Calculated properties

Within r2SCAN meta-GGA, cubic CFeMn3 in Pm-3m, No. 221 is found to have a V/N of 12.2 A^3/atom.
hexagonal strontium zirconate in P63/mmc, No. 194 was studied in r2SCAN meta-GGA, where its incompressibility equals 123 GPa. Measurements on SrZrO3 (Pnma) find a bulk modulus of 157 GPa (powder, quoted from McKnight et al. and Knight and Bull).
the hexagonal S9Sc4Zr5(10-12) surface in P-6m2, No. 187 was studied in r2SCAN+rVV10, where its surface energy per unit area equals 1.60 J/m^2.
Within r2SCAN+rVV10, orthorhombic PtS4Sc2 in Immm, No. 71 is found to have a volumetric mass density of 4.87 g/cc, an energy above the convex hull of competing phases of 216 meV per atom, a cohesive energy E_c of 5.35 eV per atom and a N(E_F) of 0.22 per eV per atom.
orthorhombic Be2Co3V in Cmmm, No. 65 was studied in r2SCAN meta-GGA, where its maximum on-site magnetic moment equals 0.68 μ_B, its magnetisation μ_0M equals 0.00 T, its magnitude of the spin polarization at the Fermi level equals 0.00 % and its min(E_non-FM) − E_FM equals -18 meV per magnetic atom.
monoclinic MgRu2Te5 in P21/c, No. 14 was studied in r2SCAN+rVV10, where its V/N equals 24.5 A^3/atom.
Within r2SCAN meta-GGA, half-Heusler MnNiSb (species: H2O O2) is found to have a −ΔE_rxn for H2O uptake of 0.70 eV per molecule, a first-step gravimetric H2O capacity of 7.7 %, a −ΔE_rxn for O2 uptake of 6.38 eV per molecule and a first-step gravimetric O2 capacity of 6.8 %.
Within r2SCAN+U, trigonal BaMnO2 in P3121, No. 152 is found to have an elastic shear modulus of 32 GPa and an elastic modulus (E) of 85 GPa.
Within r2SCAN meta-GGA, rhombohedral Gd3InO6 in R-3, No. 148 is found to have a net magnetization of 0.00 μB/atom.
tetragonal As2Ba3Mn2Te2 in I4/mmm, No. 139 was studied in r2SCAN+rVV10, where its calculated band gap equals 0.84 eV.
monoclinic Co7Na9NiO32Tl3W6 in Cm, No. 8 was studied in r2SCAN+U, where its maximum on-site magnetic moment equals 2.44 μ_B, its magnetisation μ_0M equals 0.00 T and its min(E_non-FM) − E_FM equals -69 meV per magnetic atom.
Within r2SCAN meta-GGA, trigonal FeMnZr in P3m1, No. 156 is found to have an enthalpy of formation of -0.12 eV per atom.
Within r2SCAN meta-GGA, D022 Pd3V is found to have an elastic shear modulus of 77 GPa and an elastic modulus (E) of 202 GPa. As measured, Pd3V (alloy, Fm-3m) has a shear modulus of 68.5 GPa (ultrasonic sound velocities at 10 MHz).
cubic As3Ca3Zr4 in Im-3m, No. 229 was studied in r2SCAN meta-GGA (remark: the magnetic order is undecided), where its maximum on-site magnetic moment equals 0.46 μ_B, its magnetisation μ_0M equals 0.00 T, its magnitude of the spin polarization at the Fermi level equals 0.00 % and its min(E_non-FM) − E_FM equals -26 meV per magnetic atom.
triclinic MgO2Ti in P-1, No. 2 was studied in HSE06 hybrid DFT, where its V/N equals 9.7 A^3/atom.
Within r2SCAN meta-GGA, monoclinic Ga2O6TiZn in Cm, No. 8 is found to have a calculated band gap of 2.74 eV.